First-principles data

IrRhCu6 (space group P-6m2), at 4 GPa
functional: DFT-PBEsol
change in volume: -1.900 %

C40 tantalum disilicide (space group P6422)
functional: DFT-r2SCAN
bulk modulus: 196 GPa
lab value: bulk modulus = 192.5 GPa (295 K, resonant ultrasound spectroscopy)